Computed values

formula  symmetry  system  measured  theory  atomic volume [Å3/atom]
rhombohedral MgCd$_{2}$MoO$_{6}$ (magnesium cadmium molybdenum oxide)  R3  -  -  r2SCAN  12.2
triclinic Na$_{3}$CN$_{5}$  P-1  -  -  r2SCAN+rVV10  14.0
monoclinic Y$_{2}$CaH$_{4}$O$_{2}$  C2/m  -  -  r2SCAN  12.8
tetragonal CsBrF$_{2}$  P4/mmm  -  -  r2SCAN  26.6
trigonal intermetallic Li$_{6}$Al$_{2}$Sn  P-3m1  -  -  r2SCAN  16.9
hexagonal LiH (lithium hydride)  P6$_{3}$/mmc  -  LiH (Fm-3m): volume = 8.45 Å³/atom (diffraction)  r2SCAN  9.4
tetradymite-type Sb2Te2Se  R-3m  -  volume = 30.32 Å³/atom (302 K, diffraction)  rev-vdW-DF2  30.9
orthorhombic Sc$_{2}$RhH$_{3}$ (scandium rhodium hydride)  Immm  -  -  PBEsol  10.3
tetragonal TlS  I4/mcm  -  volume = 25.76 Å³/atom (diffraction)  r2SCAN+rVV10  25.8
tetragonal ScNbO$_{4}$ (scandium niobium oxide)  I4$_{1}$md  -  -  PBEsol  11.8
tetragonal LuNbO$_{4}$ (lutetium niobium oxide)  I4$_{1}$/amd  -  -  HSE06  14.1
Sc2OsIn  Fm-3m  -  -  LDA  17.8
tetragonal intermetallic CaIn$_{5}$Sn$_{2}$  I4/mmm  -  -  PBE  27.5
orthorhombic NbBaO$_{2}$N  Pmc2$_{1}$  -  -  PBEsol  14.0
Ag2Al  Cmcm  -  -  r2SCAN  16.4
HoP  Fm-3m  -  volume = 22.19 Å³/atom (diffraction)  r2SCAN  22.4
M'-LuTaO4  P2/c  -  volume = 11.92 Å³/atom (diffraction)  r2SCAN  11.9
cubic intermetallic MgPd$_{2}$Al  Fm-3m  -  -  r2SCAN  14.9
chalcopyrite MnGeAs$_{2}$  -  -  -  r2SCAN  23.4
orthorhombic GaTeCl  Pnnm  -  volume = 28.80 Å³/atom (diffraction)  vdW-DF3-opt2  28.6
tetragonal AcAuSb$_{2}$ (actinium gold antimonide)  P4/nmm  -  -  r2SCAN+rVV10  27.9
rhombohedral CsPt$_{2}$Se$_{3}$ (cesium platinum selenide)  R-3m  spin-restricted  -  r2SCAN+rVV10  27.9
tetragonal NOClF$_{4}$  I4cm  -  -  HSE06+D3  14.6
cubic SrIrSb (strontium iridium antimonide)  P2$_{1}$3  -  -  r2SCAN  27.4